BaSrHf2O6 (space group P4/mmm), -1.6% (110) biaxial strain by PBEsol -> (110) out-of-plane strain 0.737 %
anatase titanium dioxide (space group I41/amd) by rigid-ion Morse (force field) -> isotropic shear modulus μ (Hill approximation) 80.13 GPa, VRH-averaged elastic modulus E 210.7 GPa, E − E(P3121) -28.13 meV/atom, VRH Poisson's ratio 0.315, longitudinal wave velocity of the polycrystalline aggregate 8.744 km s⁻¹, polycrystalline transverse sound velocity 4.548 km s⁻¹ [observed: TiO2 (P42/mnm): Poisson's ratio 0.28 (296 K, purity 99.6%, sample density 4.01 g/cm3); TiO2 (rutile, P42/mnm): shear modulus 111 GPa, longitudinal speed of sound 9.2 km/s (single crystal, 298 K, Hill average from single-crystal constants, Brillouin scattering), transverse speed of sound 5.04 km/s; TiO2 (tetragonal): Young's modulus 287 GPa (293 K, polycrystal average from single-crystal data)]
BaHI (space group P4/nmm), +3.38% shear strain between [100] and [001] by r²SCAN -> hole effective mass (harmonic mean over directions) 0.722 m₀
fcc niobium by LDA -> average DOS within approximately ±0.2 eV of the Fermi level 1.515 states/eV per atom, ⟨v_F⟩ 5.137 10⁵ m/s
In3Sc5N8 (space group P3m1), on the lattice of In3Ga5N8 by r²SCAN -> CBM effective mass 0.34 m₀
Mg6WTeO12 (space group R-3) by SevenNet-l3i5 (machine-learned potential) -> lowest Γ-point phonon frequency excluding acoustic modes (imaginary reported as negative) 111.8 1/cm
ScPb2NbO6 (space group P4/mmm) by SCAN -> calculated bandgap 1.86 eV [observed: ScPb2NbO6 (alloy, Pm-3m): band gap 3.2 eV (optical absorption edge)]
Mn4Pb2O9F2 (space group C2/m) by PBE+U -> magnetic moment 0.71 μ_B/atom